[GGA-PBEsol] monoclinic Ga3 In1 N4 (Cm), +3% biaxial strain parallel to (100): V/N = 12.9 Å³/atom
[PBE+U] hexagonal Cs1 F9 Ni2 Rb2 (P6_3/mmc): V/N = 17.6 Å³/atom
[EAM (force field)] rhombohedral Au3 Fe1 Zr2 (R-3m): V/N = 18.1 Å³/atom
[GGA-PBEsol] MgZn (P-6m2), -0.75% biaxial strain in the (0001) plane: V/N = 17.2 Å³/atom
[PET-OMat-S+D3(BJ) (machine-learned potential)] rhombohedral Al3 Ga1 O6 (R3): V/N = 8.9 Å³/atom
[PET-MAD-S 1.6 (machine-learned potential)] Mg2InN (Cmcm): V/N = 16.9 Å³/atom
[DFT-LDA] cubic ZrN: V/N = 11.5 Å³/atom [experiment: volume = 11.99 Å³/atom (diffraction)]
[PET-OMat-S (machine-learned potential)] HfSiO4 (F-43m), -3.6% uniaxial strain along [111]: V/N = 23.1 Å³/atom [experiment: unstrained HfSiO4 (I41/amd): volume = 10.73 Å³/atom (diffraction)]
[PET-MAD-S 1.6 (machine-learned potential)] orthorhombic Ge2 N2 O1 (Imm2), -1.5% axial strain in the [010] direction: V/N = 13.7 Å³/atom [experiment: unstrained Ge2 N2 O1 (Cmc21): volume = 13.68 Å³/atom (diffraction)]
[SevenNet-0 (machine-learned potential)] monoclinic O3 Y2 (P2_1/m): V/N = 14.1 Å³/atom [experiment: O3 Y2 (Ia-3): volume = 14.87 Å³/atom (diffraction)]
[rev-vdW-DF2] hexagonal diamond Sn: V/N = 36.0 Å³/atom [experiment: Sn (I41/amd): volume = 27.06 Å³/atom (298 K, diffraction)]
[r²SCAN] rhombohedral Cd1 Na2 O6 Se2 (R-3m): V/N = 14.6 Å³/atom
[MEAM (force field)] orthorhombic Co1 Fe3 Ni1 (Fmm2): V/N = 11.5 Å³/atom
[BLYP] Bi7Sb (R3m) (remark: doubtful: it relaxed to a cell whose proportions differ from the given one's by over 8%): V/N = 42.2 Å³/atom
[Vashishta (force field)] 27R-SiC (R3m), +1.6% axial strain in the [11-20] direction: V/N = 10.4 Å³/atom [experiment: unstrained SiC (27-layer polytype, R3m): volume = 10.34 Å³/atom (diffraction)]
[MACE-MPA-0 (machine-learned potential)] trigonal Al2 As5 Ga4 Sb1 (P3m1): V/N = 24.5 Å³/atom
[GGA-PBEsol] 2H-LiNbS2 (P6_3/mmc): V/N = 15.4 Å³/atom [experiment: volume = 15.49 Å³/atom (diffraction)]
[GGA-PBE] tetragonal Mg3 S4 Zn1 (P4/mmm), at 6 GPa: V/N = 16.6 Å³/atom
[PET-MAD-S 1.6 (machine-learned potential)] orthorhombic O3 Sr1 Ti1 (Amm2), -0.8% axial strain in the [100] direction: V/N = 11.9 Å³/atom [experiment: unstrained O3 Sr1 Ti1 (Pm-3m): volume = 11.91 Å³/atom (diffraction)]
[MACE-MPA-0+D3(BJ) (machine-learned potential)] SnO2 (P3221): V/N = 15.8 Å³/atom [experiment: SnO2 (P42/mnm): volume = 11.91 Å³/atom (diffraction)]
[MACE-MPA-0 (machine-learned potential)] tetragonal Cu2 Li1 Na1 Se2 (P4mm), +3% axial strain in the [001] direction: V/N = 18.7 Å³/atom
[PET-MAD-S 1.6 (machine-learned potential)] rock-salt TiN (Fm-3m), -2% biaxial strain parallel to (110): V/N = 9.3 Å³/atom [experiment: unstrained TiN (Fm-3m): volume = 9.49 Å³/atom (diffraction)]
[PBE+D3(BJ)] orthorhombic Mo3 S8 Ta1 (Imm2): V/N = 17.6 Å³/atom
[r²SCAN] orthorhombic Nb3 Si4 Ta3 (Amm2), -0.8% biaxial strain parallel to (001): V/N = 15.7 Å³/atom
[PBE+U] triclinic Ag1 Au1 F6 Mn2 (P-1): V/N = 14.6 Å³/atom
[MACE-MPA-0 (machine-learned potential)] B2 PdMg: V/N = 16.1 Å³/atom [experiment: volume = 15.19 Å³/atom (diffraction)]
[CHGNet 0.3.0 (machine-learned potential)] cubic Cr1 Cs1 F6 K1 (F-43m): V/N = 19.2 Å³/atom
[PET-OMat-S (machine-learned potential)] Sr2ZrHfO6 (P4/mmm), at 16 GPa: V/N = 13.2 Å³/atom
[r²SCAN] tetragonal Ni1 W1 (P4/mmm): V/N = 13.1 Å³/atom
[PET-MAD-S 1.6 (machine-learned potential)] hexagonal Al3 N8 Sc5 (P-6m2), P-6m2 atomic arrangement with 75% mixed pairs: V/N = 12.1 Å³/atom
[GGA-PBEsol] B2 CdAu: V/N = 18.3 Å³/atom [experiment: volume = 18.30 Å³/atom (diffraction)]
[PBEsol+U] tetragonal perovskite PbTiO3, +2.4% biaxial strain parallel to (001): V/N = 12.6 Å³/atom [experiment: unstrained PbTiO3 (P4mm): volume = 12.66 Å³/atom (90 K, diffraction)]